First-principles data

Task: estimate the PBEsol result for Hf1 N2 Zr1 (space group P4/mmm) (P4/mmm configuration, 22% heteroatomic pairs).
Answer: calculated band gap 0.0 eV

Task: estimate the SCAN result for Ag1 Bi1 Pd2 (space group Fm-3m).
Answer: calculated band gap 0.0 eV

Task: estimate the LDA result for Al4 As1 In4 P4 Sb3 (space group R3m) (ε_biax = -0.5% in the (0001) plane).
Answer: calculated band gap 0.2 eV

Task: estimate the HSE06@PBE result for K1 Nb1 S3 (space group R3m).
Answer: calculated band gap 1.4 eV

Q: What does optB88-vdW give for a 2D sheet of Mo1 S4 Zr1?
A: The calculated band gap is 0.0 eV.

Q: What does PBE give for Si3 Sn5 (space group P1) (ε_biax = -2.4% in the (001) plane)?
A: The calculated band gap is 0.0 eV.

Task: estimate the rVV10 result for Se3 Te1 Zn4 (space group Cm) (+3% [010] uniaxial strain).
Answer: calculated band gap 0.6 eV

Q: What does PBEsol+D3(BJ) give for Al2 As1 Ga1 P2 (space group P3m1)?
A: The calculated band gap is 1.3 eV.

Q: What does r2SCAN give for N3 Nb1 Zr2 (space group I4/mmm)?
A: The calculated band gap is 0.0 eV.

Task: estimate the rev-vdW-DF2 result for β-titanium.
Answer: calculated band gap 0.0 eV
Experimentally, it has a band gap of 0 eV (β (bcc), metallic, no gap).

Q: What does HSE06@PBE give for cubic perovskite strontium zirconium trioxide?
A: The calculated band gap is 5.2 eV.

Task: estimate the GW (G0W0@PBEsol) result for Al1 B1 N1 P1 (space group P3m1).
Answer: calculated band gap 2.1 eV

Q: What does PBEsol give for As4 Ga1 In3 (space group R3m) (ε_biax = +0.8% in the (0001) plane)?
A: The calculated band gap is 0.0 eV.
Experiment gives unstrained As4 Ga1 In3 (alloy, F-43m) a band gap of 0.57 eV (13 K, photoluminescence).

Task: estimate the rVV10 result for cadmium silicon diphosphide (CdSiP2) (space group P3m1) (in the unit cell of GeSiP2).
Answer: calculated band gap 0.0 eV
Experimentally, unstrained CdSiP2 (chalcopyrite, I-42d) has a band gap of 2.2 eV (0 K).

Q: What does LDA give for alpha-Ga2O3 (space group R-3c) (+1.6% biaxial strain in the (0001) plane, other dimensions held)?
A: The calculated band gap is 2.3 eV.
When unstrained Ga2O3 (α, corundum, R-3c) is measured, the band gap is 5.1 eV.

Q: What does PBE give for Cr1 Mn3 O8 (space group C2/m) (-0.8% [001] uniaxial strain)?
A: The calculated band gap is 0.0 eV.